{"compound": "ordered In0.4Ga0.6Sb", "space_group": "Imm2", "method": "PET-OMat-S (machine-learned potential)", "formation energy [eV/atom]": -0.12}
{"compound": "spinel Ti2MgO4", "system": "biaxially strained by +3% in the (110) plane", "method": "DFT-HSE06", "remark": "without LO-TO splitting", "highest zone-center phonon frequency [cm-1]": 633}
{"compound": "Sr4Te3", "space_group": "R-3m", "system": "under uniaxial strain of +2% in the [11-20] direction, other dimensions fixed", "method": "DFT-HSE06", "calculated band gap [eV]": 0.00}
{"compound": "Al7Ag", "space_group": "Cmmm", "system": "same cell size and shape as CuAl7", "method": "SG4", "density of states within about 0.2 eV of the Fermi level [states/eV per atom]": 0.328}
{"compound": "V2W", "space_group": "Fd-3m", "method": "PET-OMAD-S (machine-learned potential)", "bulk modulus [GPa]": 230}
{"compound": "Al2BP3", "space_group": "I-4m2", "method": "DFT-PBEsol", "calculated smallest direct gap [eV]": 0.893}
{"compound": "MoW5", "space_group": "P4/mmm", "method": "r2SCAN+SOC", "density of states within about 0.2 eV of the Fermi level [states/eV per atom]": 0.419}
{"compound": "barium zirconium selenide", "space_group": "Cmmm", "method": "r2SCAN+D3(BJ)", "volume [Å³/atom]": 28.5}
{"compound": "Rb4Pd2Se3S", "space_group": "Cm", "method": "DFT-r2SCAN", "mean electronic relative permittivity": 5.531, "long-wavelength refractive index (mean over directions)": 2.352}
{"compound": "RuAl2", "space_group": "Pmmm", "method": "DFT-PBEsol", "resistivity from phonons at 300 K (in the basal plane) [μΩ cm]": 7.393, "resistivity from phonons at 300 K (along c) [μΩ cm]": 14.11, "electron-phonon coupling constant λ": 0.121, "electrons' mean free path at 300 K [nm]": 29.37}
{"compound": "ScYRb2S4", "space_group": "P-3m1", "method": "r2SCAN+D3(BJ)", "lowest optical phonon at the zone centre (negative if imaginary) [cm⁻¹]": 55.16, "mean electronic relative permittivity": 4.808, "long-wavelength refractive index (mean over directions)": 2.193, "birefringence (extraordinary less ordinary index)": -0.251}
{"compound": "LiRbCsSb", "space_group": "P2_1/m", "method": "DFT-r2SCAN", "static dielectric constant": 11.0}
{"compound": "Cd2Mg4TeSe5", "space_group": "P1", "system": "uniaxial strain ∥ [001]: -1%", "method": "rVV10", "calculated smallest direct gap [eV]": 1.513}
{"compound": "SnInTi6", "space_group": "P-6m2", "method": "DFT-PBEsol", "formation energy [eV/atom]": -0.27}
{"compound": "AlCuMg", "space_group": "Imma", "system": "external pressure of 15 GPa", "method": "PET-OMAD-S (machine-learned potential)", "volume [Å³/atom]": 13.5}
{"compound": "PdRh2Ga3", "space_group": "P4/mmm", "method": "PET-OMat-S (machine-learned potential)", "shear modulus (Hill average) [GPa]": 47.66, "Young's modulus (Hill average) [GPa]": 129.9, "elastic constant C11 [GPa]": 228.9, "elastic constant C12 [GPa]": 108.1, "elastic constant C13 [GPa]": 139.3, "elastic constant C33 [GPa]": 185.9}
{"compound": "Ni2Ta", "space_group": "P6/mmm", "system": "same cell size and shape as MoNi2", "method": "r2SCAN+rVV10", "net magnetic moment [μB/atom]": 0.00}
{"compound": "Mg3HgSeTe3", "space_group": "P3m1", "method": "DFT (LDA)", "remark": "without LO-TO splitting", "highest zone-center phonon frequency [cm-1]": 305}
{"compound": "Ru2Ge3", "space_group": "P-4c2", "system": "at 3 GPa", "observed": "Ru2Ge3 (tetragonal high-temperature phase, P-4c2) at ambient pressure: band gap = 0.34 eV (high-temperature phase, gap derived from resistivity, resistivity vs temperature)", "method": "DFT-HSE06", "calculated band gap [eV]": 0.76}
{"compound": "B4NP3", "space_group": "P3m1", "method": "GFN1-xTB (tight binding)", "volume [Å³/atom]": 10.5}
{"compound": "Zn3S2Se", "space_group": "P3m1", "system": "biaxially strained by +3% in the (0001) plane", "method": "PBE0@PBE", "calculated smallest direct gap [eV]": 3.333}
{"compound": "MoTiW2Se8", "space_group": "P3m1", "method": "rVV10", "elastic constant C44 [GPa]": 11.11, "Poisson's ratio (Hill average)": 0.260}
{"compound": "HfScO2", "space_group": "P6_3/mmc", "system": "same cell size and shape as ScHfN2", "method": "DFT-HSE06", "density of states within about 0.2 eV of the Fermi level [states/eV per atom]": 0.351}
{"compound": "VCu3S3Se", "space_group": "R3m", "system": "uniaxial strain ∥ [11-20]: +0.75%", "method": "DFT-PBEsol", "energy relative to the unstrained cell [meV/atom]": 0.206, "uniaxial stress, positive in tension [GPa]": 0.458}
{"compound": "HgTiHf", "space_group": "P4/nmm", "system": "same cell size and shape as HfTiAg", "method": "DFT-r2SCAN", "mean distance to the nearest neighbour [Å]": 2.838, "mean distance from the Hg site to its 14 nearest neighbours [Å]": 3.134}
{"compound": "In2Pt", "space_group": "Fm-3m", "system": "biaxially strained by -1.2% in the (111) plane", "method": "DFT-PBEsol", "lowest optical phonon at the zone centre (negative if imaginary) [cm⁻¹]": 138.1}
{"compound": "Mg3CdB8", "space_group": "P6/mmm", "method": "MACE-MPA-0 (machine-learned potential)", "elastic constant C44 [GPa]": 45.52, "highest zone-centre vibration of the computed cell [cm⁻¹]": 698.5, "Poisson's ratio (Hill average)": 0.276, "longitudinal speed of sound in a polycrystal [km/s]": 8.632, "transverse speed of sound in a polycrystal [km/s]": 4.799, "elastic Debye temperature [K]": 743.7}
{"compound": "LaNa2O6I", "space_group": "R-3", "system": "biaxially strained by +2% in the (11-20) plane", "method": "DFT-PBEsol", "calculated smallest direct gap [eV]": 2.570}
{"compound": "alpha-gallium mononitride", "observed": "volume = 11.52 Å³/atom (diffraction)", "method": "DFT-PBEsol", "volume [Å³/atom]": 11.4}
{"compound": "RbCsH2I4", "space_group": "I422", "method": "DFT-r2SCAN", "density [g/cm³]": 3.707, "mean distance to the nearest neighbour [Å]": 2.412, "lattice constant a [Å]": 8.305, "lattice constant c [Å]": 9.456, "mean distance from the I site to its first shell of neighbours [Å]": 1.914}
{"compound": "YKO2", "space_group": "P6_3/mmc", "method": "r2SCAN+D3(BJ)-ATM", "formation energy [eV/atom]": -3.07}
{"compound": "WVN", "space_group": "Imma", "method": "r2SCAN+SOC", "volume [Å³/atom]": 11.2}